Q: What does BLYP give for LaTaO4 (space group P2/c)?
A: The enthalpy of formation is -3.56 eV per atom.

Q: What does PBE give for Sc3TaO7 (space group C2221) (-1% biaxial strain in the (001) plane)?
A: The effective mass of electrons is 1.44 mₑ.

Q: What does PBE+D3(BJ) give for Ge2S3Se (space group P3m1)?
A: The cell volume per atom is 20.0 Å3/atom.

Q: What does PBEsol give for Ca2Au2Pb (space group P4/mbm) (uniaxial [110] strain of +2%, laterally clamped)?
A: The electronic density of states near the Fermi level (within about 0.2 eV) is 0.422 states/eV per atom.

Task: estimate the revPBE result for MoReS3Se (space group P3m1).
Answer: electronic density of states near the Fermi level (within about 0.4 eV) 0.466 states/eV per atom and maximum local spin moment 0.001 Bohr magnetons

Task: estimate the rev-vdW-DF2 result for hexagonal WO3 (space group P6/mmm).
Answer: cell volume per atom 15.3 Å3/atom
As measured, WO3 (P6/mmm) has a volume of 14.99 Å³/atom (diffraction).

Q: What does GW (G₀W₀@PBE) give for ScInAl2O6 (space group P-3m1) (at 6 gigapascals)?
A: The calculated minimum vertical band gap is 5.202 eV.

Task: estimate the PET-OMat-S (machine-learned potential) result for MnCuZnAl (space group P4mm).
Answer: lowest zone-center optical phonon frequency (negative if imaginary) 58.01 cm^-1

Q: What does LDA give for NaOH (space group Pbcm) (ε_biax = +1.5% in the (010) plane) (remark: doubtful: it relaxed to a cell whose proportions differ from the given one's by over 8%)?
A: The hole effective mass (harmonic mean over directions) is 1.296 mₑ and the average in-plane stress (σxx + σyy)/2 (tensile > 0) is 1.205 GPa.

Task: estimate the PBEsol result for BaSi (space group Cmcm) (at 0.5 gigapascals).
Answer: cell volume per atom 29.9 Å3/atom
Experiment gives BaSi (Cmcm) at ambient pressure a volume of 30.97 Å³/atom (diffraction).

Task: estimate the SevenNet-l3i5 (machine-learned potential) result for CuZnO2 (space group P3m1).
Answer: cell volume per atom 12.1 Å3/atom

Task: estimate the HSE06 result for PbSrTi2O6 (space group Amm2) (same cell size and shape as BaSrTi2O6).
Answer: calculated energy band gap 3.56 eV
In the lab, Pb0.5Sr0.5TiO3 (alloy) shows an optical gap of 3.55 eV (film).

Q: What does MACE-MPA-0+D3(BJ) (machine-learned potential) give for WMoS2Te2 (space group P-6m2) (at 2 gigapascals) (remark: without LO-TO splitting)?
A: The highest phonon wavenumber at q = 0 (without LO–TO splitting) is 413 cm^-1.

Task: estimate the PBE+D3(BJ) result for InSbSe3 (space group C2/m).
Answer: electronic density of states near the Fermi level (within about 0.2 eV) 0.195 states/eV per atom

Task: estimate the PBEsol result for Y2ScInN4 (space group P2/m) (ε_biax = -1.6% in the (001) plane).
Answer: hole effective mass (harmonic mean over directions) 0.428 mₑ, strain energy per atom 8.813 meV/atom and average in-plane stress (σxx + σyy)/2 (tensile > 0) -6.735 GPa

Q: What does r2SCAN give for a nanosheet of PtSe2 (uniaxially strained in-plane by -0.5%, normal to a shortest lattice vector)?
A: The lowest zone-center optical phonon frequency (negative if imaginary) is 177.8 cm^-1.